rVV10 predicts that MgVI4 [R-3m] has an average volume per atom of 33.5 Å^3/atom. PBEsol gives chromatite (calcium chromate) (pressurized to 2.5 GPa) an average volume per atom of 13.1 Å^3/atom. In the lab, CaCrO4 (I41/amd) at ambient pressure shows a volume of 13.89 Å³/atom (diffraction). r2SCAN predicts that TaNbS2 [P-31m, trigonal] has an average volume per atom of 15.4 Å^3/atom. HSE06 predicts that majindeite (Mg2Mo3O8) (remark: doubtful: the cells may differ in a second way, such as a distortion that only some of them made, so their differences needn't come from the stated change) has an average volume per atom of 11.3 Å^3/atom. Experimentally, it has a volume of 10.93 Å³/atom (293 K, diffraction). PBEsol predicts that MgBe3S2Te2 [Amm2, orthorhombic] has an average volume per atom of 19.9 Å^3/atom. r2SCAN predicts that FrYSe2 [R-3m, rhombohedral] has an average volume per atom of 33.4 Å^3/atom. r2SCAN gives SrMgS2O8 [R-3, rhombohedral] ((0001) biaxial strain, ε = +1.5%) an average volume per atom of 11.9 Å^3/atom. r2SCAN gives In4AlGaP2As4 [Cm, monoclinic] ((001) biaxial strain, ε = -1.5%) an average volume per atom of 25.1 Å^3/atom.